[LDA] sphalerite zinc telluride(110) surface, 17.1 Å film: calculated smallest direct gap = 1.692 eV [experimental value: bulk ZnTe (zinc blende, F-43m): band gap = 2.25 eV]
[HSE12s] monoclinic Y2Sc2AlN5 (yttrium scandium aluminum nitride) (C2/m), (100) facet, 18.8 Å film: calculated smallest direct gap = 0.504 eV
[r2SCAN] monoclinic ordered Sc0.2In0.8N(010) surface (Cm), 5.3 Å film: calculated smallest direct gap = 0.775 eV
[r2SCAN] InAl2Sb3 (Imm2), (010) surface, 20.0 Å film: calculated smallest direct gap = 1.420 eV
[HISS] Rb2LiRhH6 (P-3m1), (11-20) surface, 5.9 Å film: calculated smallest direct gap = 4.313 eV
[r²SCAN+D3(BJ)-ATM] rhombohedral CSScY(11-20) surface (R3m), 3.6 Å film: calculated smallest direct gap = 1.733 eV
[PBEsol] orthorhombic CCsNSe(100) surface (Pnma), 4.0 Å film: calculated smallest direct gap = 4.011 eV
[r²SCAN+D3(BJ)] orthorhombic Al3AsPSb(110) surface (C2221), 11.0 Å film: calculated smallest direct gap = 0.820 eV
[HISS+SOC] tetragonal ordered In0.2Ga0.8Sb(100) surface (I-4), 19.6 Å film: calculated smallest direct gap = 1.237 eV
[LDA] 6H-plumbous iodide, two-dimensional crystal, 2 layers: calculated smallest direct gap = 2.305 eV [experimental value: PbI2 (R-3m): band gap = 2.98 eV (film, 1 layer, scanning tunnelling spectroscopy)]
[r2SCAN] rhombohedral HgIn4P4S (R3m): calculated smallest direct gap = 0.758 eV
[GW (G₀W₀@r²SCAN)] half-Heusler lithium magnesium nitride(110) surface, 8.8 Å film: calculated smallest direct gap = 2.997 eV [experimental value: bulk LiMgN (alloy, Fm-3m): band gap = 3.3 eV]
[HISS+SOC] tetragonal PtTe (platinum telluride) (P42/mmc), (101) facet, 13.6 Å film: calculated smallest direct gap = 1.186 eV
[HSE06] InGa2P2Sb (Imm2), (010) surface, 8.2 Å film: calculated smallest direct gap = 0.975 eV
[HSE06] magnesium carbodiimide (MgCN2), (11-20) thin film, about 8 Å thick: calculated smallest direct gap = 4.533 eV
[WC] La3CuO6, (110) film, about 10 Å thick (on the ordered crystal's own axes): calculated smallest direct gap = 0.792 eV
[HISS] rhombohedral Cd3Mg2Se3Te2(11-20) surface (R3m), 4.4 Å film: calculated smallest direct gap = 3.412 eV
[HISS+SOC] rhombohedral Ge3Se3SnTe (R3m): calculated smallest direct gap = 0.812 eV
[r²SCAN+SOC] monoclinic AsIn5N2Sb2(010) surface (Cm), 4.0 Å film: calculated smallest direct gap = 1.713 eV
[PBEsol] monoclinic As3BrHg2 (C2/c): calculated smallest direct gap = 1.057 eV
[HSE06+D3(BJ)] monoclinic GeInS3 (C2/m), two-dimensional crystal, 2 layers: calculated smallest direct gap = 1.826 eV
[MS-B86bl] orthorhombic perovskite zinc metagermanate(100) surface, 7.6 Å film: calculated smallest direct gap = 1.895 eV
[HISS] orthorhombic Br2Li5N (Immm): calculated smallest direct gap = 4.053 eV
[HSE06@PBE] monoclinic GeSb2SeTe3 (Pm), two-dimensional crystal, 1 layer: calculated smallest direct gap = 0.985 eV
[r2SCAN] tetragonal ordered Hg0.5Zn0.5O(110) surface (I-42d), 7.0 Å film: calculated smallest direct gap = 1.644 eV
[HSE06] trigonal Li2BaSrBi2 intermetallic (P-3m1), (11-20) facet, 4.9 Å film: calculated smallest direct gap = 1.005 eV
[HSE06] tetragonal Cs2CuAuCl6 (cesium copper gold chloride) (I4/mmm), (100) facet, 3.6 Å film: calculated smallest direct gap = 1.857 eV
[LDA] tetragonal lanthanum orthovanadate (LaVO4) (I41/a), (001) facet, 11.9 Å film: calculated smallest direct gap = 2.950 eV
[rev-vdW-DF2] 2H-tungsten(IV) telluride, two-dimensional crystal, 3 layers: calculated smallest direct gap = 1.040 eV
[r2SCAN] Mg2HgZnSe4 (I-42m), (100) surface, 8.9 Å film: calculated smallest direct gap = 1.400 eV
[TM] monoclinic Pb7S3Se4(110) surface (C2/m), 8.3 Å film: calculated smallest direct gap = 1.155 eV
[HSE06+D3] orthorhombic ordered MoS1.5Se0.5 (Pmc21), two-dimensional crystal, 3 layers: calculated smallest direct gap = 1.453 eV